First-principles data

Task: estimate the GAM result for stannite Cu2HgGeS4 (+1% biaxial strain in the (110) plane).
Answer: average volume per atom 21.7 Å3/atom
As measured, unstrained Cu2HgGeS4 (I-42m) has a volume of 19.84 Å³/atom (diffraction).